First-principles data

h-magnesium monoxide (space group P63/mmc), ε_biax = -2.4% in the (11-20) plane, all other strains zero
functional: GW (G₀W₀@PBE)
calculated band gap: 5.82 eV
experimental value: unstrained MgO (rock-salt, Fm-3m): band gap 7.8 eV (approximate)

cassiterite (tin(IV) oxide), +2% biaxial strain parallel to (001)
functional: DFT-PBEsol
energy relative to the unstrained cell: 7.736 meV/atom
mean in-plane stress, positive in tension: 4.750 GPa

WMoS2Se2 (space group Pm), -1% biaxial strain parallel to (001)
functional: GFN1-xTB (tight binding)
calculated band gap: 1.18 eV
experimental value: WMoS2Se2 (alloy, P63/mmc): optical gap 1.74 eV (nanostructure, UV-Vis absorbance)

Ge2Sc2Se5 (space group P-3m1)
functional: r2SCAN+rVV10
formation energy: -1.12 eV/atom

HfTa2W2C5 (space group Imm2), under uniaxial strain of +2.4% in the [010] direction
functional: DFT (r2SCAN)
density of states within about 0.2 eV of the Fermi level: 0.395 states/eV per atom
energy relative to the unstrained cell: 10.61 meV/atom
uniaxial stress, positive in tension: 12.84 GPa

Sc3NbN4 (space group Pm-3m)
functional: DFT-PBEsol
volume: 10.8 Å³/atom

La4Zr3O12 (space group R-3), +4.5% shear strain between [11-20] and [0001]
functional: MACE-MPA-0 (machine-learned potential)
energy relative to the unstrained cell: 6.298 meV/atom
shear stress: 3.160 GPa

Ga4Te3S (space group P3m1), -2% biaxial strain parallel to (0001)
functional: PBE+D3(BJ)
volume: 27.0 Å³/atom

bromine(III) fluoride (space group Cmc21), under uniaxial strain of +2% in the [001] direction
functional: HSE06@PBE
calculated band gap: 3.96 eV

NaF (space group Fm-3m), on the lattice of AgF
functional: DFT-PBEsol
Poisson's ratio (Hill average): 0.153
longitudinal speed of sound in a polycrystal: 4.496 km/s
transverse speed of sound in a polycrystal: 2.877 km/s
elastic Debye temperature: 385.7 K
experimental value: unstrained NaF (Fm-3m): Poisson's ratio 0.24, Debye temperature 492 K (from elastic constants at 4.2 K); unstrained NaF (NaCl structure, Fm-3m): longitudinal speed of sound 5.663 km/s (polycrystal, derived from elastic constants and density, VRH average); unstrained NaF (cubic, Fm-3m): transverse speed of sound 3.33 km/s (single crystal, 298 K)

Hf3TiO8 (space group I-42m)
functional: DFT-PBEsol
volume: 10.8 Å³/atom

CaPbZr2O6 (space group Amm2), external pressure of 16 GPa
functional: HSE06@PBE
calculated smallest direct gap: 4.040 eV

NbSi5C6 (space group P3m1)
functional: PET-OMat-S (machine-learned potential)
formation energy: -0.11 eV/atom

TiMoSi2 (space group Pmm2)
functional: PET-OMat-S (machine-learned potential)
remark: without LO-TO splitting
highest zone-center phonon frequency: 426 cm-1

YAlIn2N4 (space group Pmm2)
functional: DFT (r2SCAN)
calculated band gap: 0.70 eV

IrSn4 (space group Ccce)
functional: LAK
remark: doubtful
density of states within about 0.2 eV of the Fermi level: 0.395 states/eV per atom

GeSi7 (space group P-43m), ε = +2% along [111], all other strain components zero
functional: GLLB-SC
calculated band gap: 0.70 eV

AlPN2 (space group P-6m2)
functional: PBEsol+D3(BJ)
density of states within about 0.2 eV of the Fermi level: 0.381 states/eV per atom

SnGeTe2 (space group R-3m)
functional: DFT-PBEsol
formation energy: -0.18 eV/atom

Ba2HgZnO4 (space group P4/mmm)
functional: DFT-PBE
bulk modulus: 51 GPa

Rb3K3Au2O2 (space group P-4m2), under uniaxial strain of -2.4% in the [110] direction
functional: SevenNet-l3i5 (machine-learned potential)
energy relative to the unstrained cell: 1.391 meV/atom
uniaxial stress, positive in tension: -0.564 GPa

Ru2Co2Cu3Al7 (space group P4mm), external pressure of 12 GPa
functional: MS2
remark: doubtful
largest spin moment on one atom: 0.631 μB

RuPdZnPb (space group P4mm), -0.8% biaxial strain parallel to (001)
functional: DFT-PBEsol
lattice constant a: 3.200 Å
lattice constant c: 6.224 Å
density: 12.51 g/cm³
mean distance to the nearest neighbour: 2.693 Å
shortest distance from Pd to its first shell of neighbours: 2.676 Å
longest distance from Pd to its first shell of neighbours: 3.390 Å

θ-aluminum(III) oxide, under uniaxial strain of +1% in the [010] direction
functional: DFT (r2SCAN)
remark: without LO-TO splitting
highest zone-center phonon frequency: 840 cm-1
experimental value: unstrained Al2O3 (corundum, R-3c): highest zone-centre phonon 751 cm⁻¹ (ceramic, Raman backscattering)